First-principles data

| compound | symmetry | experiment | theory | volume [Å³/atom] |
|---|---|---|---|---|
| La2CrO6 | I-42m | La2CrO6 (C2/c): volume 14.26 Å³/atom (diffraction) | r2SCAN | 16 |
| GeH2Cl2 | Cmc21 | - | r2SCAN+D4 | 22 |